{"compound": "Sr-Hg compound SrHg2", "space_group": "P6/mmm", "method": "r2SCAN meta-GGA", "formation enthalpy [eV/atom]": -0.56}
{"compound": "Ba5Cu42P10", "space_group": "Pmm2", "method": "r2SCAN meta-GGA", "formation enthalpy [eV/atom]": -0.27}
{"compound": "BaTb2O4 (barium terbium oxide)", "space_group": "Pnma", "method": "r2SCAN meta-GGA", "formation enthalpy [eV/atom]": -3.58}
{"compound": "Be3B2C4N4", "space_group": "C2", "method": "r²SCAN+rVV10", "formation enthalpy [eV/atom]": 0.04}
{"compound": "Cs3Cu2Zn2Te7 (cesium copper zinc telluride)", "space_group": "C2/m", "method": "r²SCAN+rVV10", "formation enthalpy [eV/atom]": -0.65}
{"compound": "Sr-Au-Hg compound Sr2Au3Hg", "space_group": "P-6m2", "method": "r2SCAN meta-GGA", "formation enthalpy [eV/atom]": -0.73}
{"compound": "titanium diarsenide", "space_group": "I4/mcm", "method": "r2SCAN meta-GGA", "formation enthalpy [eV/atom]": -0.65}
{"compound": "PbPdF4", "space_group": "I4/mcm", "method": "r²SCAN+rVV10", "formation enthalpy [eV/atom]": -2.01}
{"compound": "potassium niobate", "space_group": "Amm2", "method": "r2SCAN meta-GGA", "formation enthalpy [eV/atom]": -2.78, "measured": "formation enthalpy -1336 kJ/mol (orthorhombic perovskite, powder, 298 K, oxide melt solution calorimetry with thermochemical cycle)"}
{"compound": "Cs2BiReO6 (cesium bismuth rhenium oxide)", "space_group": "P-1", "method": "r2SCAN meta-GGA", "formation enthalpy [eV/atom]": -1.79}
{"compound": "Pb2FeVO6", "space_group": "Cm", "method": "r²SCAN+U", "formation enthalpy [eV/atom]": -1.79}
{"compound": "Na-Dy-Pb compound NaDyPb2", "space_group": "Fm-3m", "method": "r2SCAN meta-GGA", "formation enthalpy [eV/atom]": -0.37}
{"compound": "Cs2CaOsH6", "space_group": "Fm-3m", "method": "r²SCAN+rVV10", "formation enthalpy [eV/atom]": -0.23}
{"compound": "Ac2CdO4 (actinium cadmium oxide)", "space_group": "P42/nmc", "method": "r2SCAN meta-GGA", "formation enthalpy [eV/atom]": -2.89}
{"compound": "NiCr2Se2S2", "space_group": "C2/m", "method": "HSE06 hybrid DFT", "formation enthalpy [eV/atom]": -0.88}
{"compound": "Mg3InAs3 (magnesium indium arsenide)", "space_group": "C2221", "method": "r2SCAN meta-GGA", "formation enthalpy [eV/atom]": -0.59}